Computed values

compound; space group; case; experiment; theory; remark; result
HfNbSnS6; P3m1; Se substituting for S (site 5 of 6), 1 in 24; -; r²SCAN; doubtful: it includes the strain energy of another functional's geometry; substitution energy 0.26 eV
BiSbS3; R3m; sheet, 2 layers; -; PBE+D3(BJ); -; "avg. NN distance rNN 2.736 Å; thickness d from the bottommost to the topmost atom 15.71 Å; average interlayer spacing 9.151 Å"
Hf3ZrO8; P1; -; -; GGA-PBEsol; -; average volume per atom 11.0 Å³ per atom
PZT 50/50 (Pb2ZrTiO6); Imm2; neutral Zr_{Ti} center, 40-atom cell, chemical potentials of the pure elements; -; GGA-PBEsol; doubtful: it includes the strain energy of another functional's geometry; ΔEf -1.06 eV
wurtzite aluminum phosphide; P6_3mc; (11-20) facet, 9.7 Å thin film; -; r²SCAN; -; surface energy σ 0.95 J/m^2
LiNa2AgO2; C2/c; -; -; GGA-PBE; doubtful; directionally averaged hole effective mass (harmonic mean) 2.277 mₑ
MgHfB4; Pmmm; -; -; GGA-PBEsol; -; DOS near EF (about ±0.4 eV) 0.217 states/eV per atom
Ta2NbSi6; C222; neutral Si-on-Ta antisite, 36-atom cell, from the pure elements; -; AM05; doubtful: it includes the strain energy of another functional's geometry; ΔEf 4.21 eV
β-tin; I4_1/amd; (110) facet, 10.3 Å thin film; bulk Sn (I41/amd): band gap 0 eV (a metal, no gap); GGA-PBE; -; calculated E_gap 0.00 eV
yttrium niobate (YNbO4); P2/c; (001) facet, 5.3 Å thin film; bulk YNbO4 (C2/c): optical gap 4.3 eV (luminescence excitation spectrum); HSE06@PBE; -; calculated E_gap 5.97 eV
NbMo2; P-3m1; (10-10) facet, 3.9 Å thin film; -; GGA-PBEsol; -; DOS near EF (about ±0.2 eV) 1.144 states/eV per atom
barium hydride (BaH2); Pnma; (001) facet, 3.9 Å thin film; -; PBEsol+D3(BJ); -; ionization potential 3.70 eV
zincblende gallium phosphide; F-43m; (110) facet, 15.6 Å thin film; electron affinity 3.45 eV (single crystal, (110) face, cleaved surface, approximate preliminary value, photoemission); GGA-PBE; -; E_vac − E_CBM 4.13 eV
rhombohedral aluminum fluoride; -; -; volume 10.92 Å³/atom (diffraction); GGA-PBE; -; average volume per atom 11.6 Å³ per atom
Ti2CN; R-3m; (11-20) surface, 9.1 Å film; -; GGA-PBE; -; work function φ 3.63 eV
WMoS4; P-6m2; neutral V_{Mo} center, 24-atom cell, chemical potentials of the pure elements; -; MACE-MPA-0 (machine-learned potential); doubtful: it includes the strain energy of another functional's geometry; ΔEf 5.54 eV